Calculated properties

Ba2TbSbO6 in Fm-3m | HSE06 | cell volume per atom 15.1 Å3/atom [experimental value: volume = 15.09 Å³/atom (diffraction)]
LiGaMo2O8 in P-1 | r2SCAN | crystal density 4.22 g/cm^3 | decomposition energy (negative if stable) -5 meV per atom | cohesive energy per atom 5.36 eV/atom [experimental value: LiGaMo2O8 (phase not stated): density = 4.13 g/cm³ (single crystal)]